First-principles data

[evGW0] BaSr2MgSi2O8 (P-3m1): theoretical band gap = 8.25 eV
[DFT-HSE06] BiAsTeSe2 (R3m, #160): theoretical band gap = 0.69 eV
[DFT-r2SCAN] Cd2ZnSe2S (Imm2, #44): theoretical band gap = 1.25 eV
[DFT-r2SCAN] CaAu5Zn (I-4m2, #119): theoretical band gap = 0.00 eV
[GW (G0W0@r2SCAN)] orthorhombic MgSiN2 (Pna21, #33), start: r²SCAN: theoretical band gap = 6.28 eV; vs experimental value: band gap = 5.6 eV (X-ray emission and absorption)
[DFT-r2SCAN] Sr3CaO4 (Imm2, #44): theoretical band gap = 3.10 eV
[DD-r2SCANH] zinc-blende BeS (F-43m, #216): theoretical band gap = 4.79 eV; vs experimental value: band gap = 5.5 eV
[an optimally tuned hybrid with spin-orbit coupling] CuIn5S8 (F-43m, #216): theoretical band gap = 1.32 eV; vs experimental value: CuIn5S8 (alloy, Fd-3m): band gap = 1.5 eV (optical gap)
[DFT-HSE06] InGaO2 (Pbca, #61): theoretical band gap = 1.14 eV
[HSE06+D3] ZnAlON (Pmc21, #26): theoretical band gap = 3.55 eV
[DFT-HSE06] BaFeF4 (Cmc21): theoretical band gap = 4.08 eV
[DFT-r2SCAN] Ca3Bi2Ge3O12 (Ia-3d, #230): theoretical band gap = 3.29 eV
[DD-r2SCANH] jeppeite (K2Ti6O13): theoretical band gap = 5.18 eV; vs experimental value: band gap = 3.5 eV (powder)
[DFT-HSE06] cristobalite-type BAsO4: theoretical band gap = 6.86 eV
[DFT-HSE06] Ag2Ta4O11 (R-3c, #167): theoretical band gap = 4.15 eV; vs experimental value: band gap = 3.9 eV (powder)
[DFT-r2SCAN] Hf2Ni2Si3 (C2/m, #12): theoretical band gap = 0.00 eV
[DFT-r2SCAN] NaPd6PuO8 (Pm-3): theoretical band gap = 0.00 eV
[DD-RSH-CAM with spin-orbit coupling] CaTiGeO5 (C2/c, #15): theoretical band gap = 6.02 eV
[DFT-HSE06] Sm2Si2O7 (P21/c, #14) (remark: 4f levels left out): theoretical band gap = 6.50 eV
[DFT-HSE06] HfZrO4 (P21/c, #14): theoretical band gap = 5.39 eV
[DFT-HSE06] BiAsO4 (I41/a, #88): theoretical band gap = 4.40 eV
[DFT-HSE06] YScSe3 (Pnma): theoretical band gap = 2.12 eV
[r2SCANh] chalcopyrite CuAlS2 (I-42d): theoretical band gap = 3.00 eV; vs experimental value: band gap = 3.49 eV (chalcopyrite, direct)
[DD-RSH-CAM with spin-orbit coupling] BaCa2(AsO4)2 (R-3): theoretical band gap = 7.98 eV